DFT-r2SCAN gives the (101) surface of ZnGa2SiAs4 (I-42m) a γ_surf of 0.9 J/m^2.
DFT-r2SCAN predicts that the (101) surface of orthorhombic YF3 (Pnma) has a γ_surf of 0.7 J/m^2.
DFT-r2SCAN predicts that orthorhombic In₂Ba₂O₅ has a net spin moment of 0.0 μB/atom.
DFT-r2SCAN gives monoclinic Ga₃IrEu₂ (Cm, monoclinic) a formation energy per atom of -0.6 eV per atom.
In the lab, CdP4 (P21/c) shows a band gap of 0.91 eV. DFT-HSE06 gives monoclinic CdP₄ (P2₁/c, monoclinic) a theoretical band-gap energy of 1.0 eV.
r2SCAN+rVV10 predicts that monoclinic OsPS (P2₁/c, monoclinic) has a mass fraction released as S in the first step of 12.7 %.
r2SCAN+U predicts that orthorhombic V₂MgO₅ (Cmcm, orthorhombic) has a modulus of rigidity of 42 GPa and a modulus of elasticity of 111 GPa.
r2SCANh gives Zn2Sn2SbAs3 (C2) a net spin moment of 0.0 μB/atom.
r2SCAN+U predicts that monoclinic Mo₂LaO₆ (P2₁, monoclinic) has a ρ of 5.64 g/cm³ and a formation energy ΔE_cp relative to the most competing phases of 71 meV per atom.
In the lab, Fe2BaO4 (Cmc21) shows a volume of 15.47 Å³/atom (diffraction). r2SCAN+U gives orthorhombic Fe₂BaO₄ (Cmc2₁, orthorhombic) a cell volume per atom of 16 Å³/atom.
phonons alone in r2SCAN, at 300 K gives tetragonal Zr₂Si (I4/mcm, tetragonal) an electronic mean free path ℓ at T = 300 K calculated with r²SCAN of 9.9 nm.
Measurements on WMnO4 (P2/c) find an ordered moment of 4.42 μB (for Mn). r2SCAN+U+rVV10 gives huebnerite WMnO₄ a largest local moment of 4.16 μB, a net magnetization of 0.00 T and a lowest energy among non-FM spin configurations, referenced to FM of -6 meV per magnetic atom.
Measurements on As (R-3m) find a bulk modulus of 41.2 GPa (single crystal, single-crystal X-ray diffraction in helium at room temperature). r2SCAN+rVV10 predicts that cubic As (I2₁3, cubic) has an incompressibility of 40 GPa.
DFT-r2SCAN predicts that the (201) surface of LiSbS (P4/nmm) has an ionization potential (IP) of 4.5 eV.
r2SCAN+rVV10 predicts that cubic HfAu₃Te₄ (P4̄3m, cubic) has an incompressibility of 33 GPa.
DFT-r2SCAN predicts that hexagonal SnAgDy (P6₃mc, hexagonal) has a cell volume per atom of 24 Å³/atom.
DFT-r2SCAN gives the (314̄2) rhombohedral Ti₆GeN surface (R3̄m, rhombohedral) a γ_surf of 2.3 J/m^2.
r2SCAN+U predicts that tetragonal Mn₄OF₆ (P4₂/nmc, tetragonal) has a formation energy per atom of -2.8 eV per atom.
DFT-HSE06 predicts that CdGeO3 ilmenite (R-3) has a theoretical band-gap energy of 3.4 eV.
DFT-r2SCAN gives rhombohedral Sc₂Th (R3̄m, rhombohedral) a ρ of 6.56 g/cm³, a formation energy ΔE_cp relative to the most competing phases of 33 meV per atom, an atomisation energy per atom of 4.62 eV per atom and an electronic DOS g(E_F) of 1.35 per eV per atom.
PBEsol+DMFT at 600 K gives LaNb4O6 (P4/mmm) a minimum of the magnetic-ion character at the VBM and at the CBM (DMFT, 0 if gapless or if the gap is set by a wide band) of 0.00 %.
DFT-r2SCAN predicts that the (10-14) surface of V3N2 (R-3c) has a γ_surf of 2.5 J/m^2.
DFT-r2SCAN predicts that monoclinic Zn₂Si₂As₃P (C2, monoclinic) has a cell volume per atom of 21 Å³/atom.
DFT-r2SCAN predicts that rhombohedral AlFe₂Y (R3̄m, rhombohedral) has a net spin moment of 0.0 μB/atom.